Simulation summary

- rhombohedral In4Al3P7 (R3m, No. 160), O substitutional on P (site 4 of 7), 1 in 21: AM05 (remark: doubtful: the moment doesn't fit the electron count, so bands are partly filled on this k-mesh) computed gap between filled and empty levels 0.000 eV
- Hf2Ti2SnS10, Te substitutional on S (next to 1 Sn and 2 Ti) in a sheet, 1 in 30: r2SCAN+rVV10 substitution energy 1.03 eV
- trigonal Ti6In2N (P-3m1, No. 164), (10-10)-oriented surface, 20.4 Å film: HSE06 hybrid DFT (remark: doubtful: it includes the strain energy of another functional's geometry) surface energy 1.73 J/m²
- Pd2Au6Al (C2/m), (100) surface, 7.0 Å film: vdW-DF3-opt2 density of states within about 0.2 eV of the Fermi level 0.331 states/eV per atom
- tetragonal Ta4V3Rh (P4/mmm, No. 123): mBEEF density of states within about 0.4 eV of the Fermi level 1.083 states/eV per atom
- hexagonal HfMoN2 (P-6m2, No. 187), (11-20)-oriented surface, 5.9 Å film: r2SCAN meta-GGA surface energy 2.39 J/m²
- Mg8LaZn4 (I4/mmm), neutral Mg vacancy (12-fold site), 52-atom cell: vdW-DF2 density of states within about 0.4 eV of the Fermi level 0.427 states/eV per atom
- sellaite (MgF2), (110)-oriented surface, 9.8 Å film: HSE06 hybrid DFT computed smallest direct gap 8.139 eV [experiment: bulk MgF2 (P42/mnm): band gap 12.4 eV (reflectance)]
- ScHfAg4 (P4/mmm), (110) surface, 9.9 Å film: r2SCAN+SOC (remark: doubtful: it includes the strain energy of another functional's geometry) surface energy 1.33 J/m²
- hexagonal BaMg6Ga4 (P-6m2, No. 187), neutral Ga vacancy (8-fold site), 33-atom cell, from the pure elements: rev-vdW-DF2 (remark: doubtful: it includes the strain energy of another functional's geometry) defect formation energy 0.95 eV
- tetragonal CaPdPtAu4 (I-4m2, No. 119): HISS+SOC density of states within about 0.4 eV of the Fermi level 0.279 states/eV per atom
- TiVO4 (Pmma), (100) surface, 5.7 Å film: HISS (remark: doubtful: the result may have an error that comes from the set-up or the analysis) largest spin moment on one atom 0.912 μB
- Sc6Pd5In (C2/m), neutral Sc vacancy (next to 1 In, 7 Pd and 6 Sc), 24-atom cell, from the pure elements: r2SCAN+SOC (remark: doubtful: it includes the strain energy of another functional's geometry) defect formation energy 1.61 eV
- Ti4GaAlN2 (P-6m2), (11-20) surface, 5.9 Å film: PET-OMAD-S (machine-learned potential) surface energy 2.32 J/m²
- CaAg4Zn2 (I4/mmm): r2SCAN meta-GGA volume 18.3 Å³ per atom
- Nb2WSe2Te4 (P3m1), neutral W-on-Te antisite (site 3 of 4), 36-atom cell, from the pure elements: vdW-DF-cx (remark: doubtful: it includes the strain energy of another functional's geometry) defect formation energy 3.25 eV
- hexagonal Mn5FeGe3 (P6_3/mcm, No. 193), Co substitutional on Mn (11-fold site), 1 in 20: HSE03 density of states within about 0.4 eV of the Fermi level 0.340 states/eV per atom, spin polarisation near the Fermi level -45.79 %, net spin moment of the cell 74.85 μB, largest spin moment on one atom 3.606 μB
- CdPSe2S, Br substituting for Se in a sheet, 1 in 12: DFT-LDA (remark: doubtful) work function 5.31 eV
- monoclinic AsP3 (Cm, No. 8): DFT-LDA (remark: doubtful: it includes the strain energy of another functional's geometry) energy of formation 0.10 eV per atom
- hexagonal Ti4CrAlN2 (P-6m2, No. 187), (11-20)-oriented surface, 5.9 Å film: PET-OMat-S (machine-learned potential) surface energy 1.98 J/m²
- In4SeS (Pm): HSEsol volume 24.8 Å³ per atom
- Y4BiTe3 (I4/mmm), (100) surface, 9.2 Å film: r2SCAN meta-GGA work function 2.90 eV
- tetragonal Au2Zn2In (P4/mbm, No. 127): PBEsol+SOC volume 17.4 Å³ per atom
- trigonal Sr3RhIn3Sn2 (P31m, No. 157): r2SCAN meta-GGA lattice constant a 7.776 Å, lattice constant c 4.752 Å
- Ca2SnTe3 (P-3m1), (11-20) surface, 11.1 Å film: DFT (PBEsol) surface energy 0.58 J/m²
- tetragonal La2Sc2Sb2P (I4/mmm, No. 139): HSE06 hybrid DFT density of states within about 0.2 eV of the Fermi level 0.645 states/eV per atom
- tetragonal La2Bi2O4I3Br (I4mm, No. 107): GW (G₀W₀@r2SCAN) computed band gap 3.12 eV
- orthorhombic Sr2CdSb2 (Cmc2_1, No. 36), (110)-oriented surface, 9.1 Å film: HSE12 computed smallest direct gap 1.404 eV
- ScZrTiNbC4 (Imma): PET-OMAD-S (machine-learned potential) shear modulus (Hill average) 151.9 GPa, Young's modulus (Hill average) 371.6 GPa, highest zone-centre vibration of the computed cell 715.7 cm⁻¹, energy of mixing from ScZr2NbC4 and ScTi2NbC4 in the Imma structure 37.32 meV/atom, Poisson's ratio (Hill average) 0.223, longitudinal speed of sound in a polycrystal 8.487 km/s
- tetragonal Sr2NiPt5Ga8 (I4/mmm, No. 139), close pair: GAM (remark: doubtful: it includes the strain energy of another functional's geometry) interaction energy of the pair (negative for attraction) 0.131 eV
- triclinic BiIn2Sb3Te9 (P1, No. 1), neutral interstitial F, 30-atom cell, from the pure elements: SG4 (remark: doubtful: it includes the strain energy of another functional's geometry) defect formation energy -2.29 eV
- monoclinic Mn2VS4 (C2/m, No. 12), (001)-oriented surface, 15.6 Å film: PET-OMat-S (machine-learned potential) surface energy 1.12 J/m²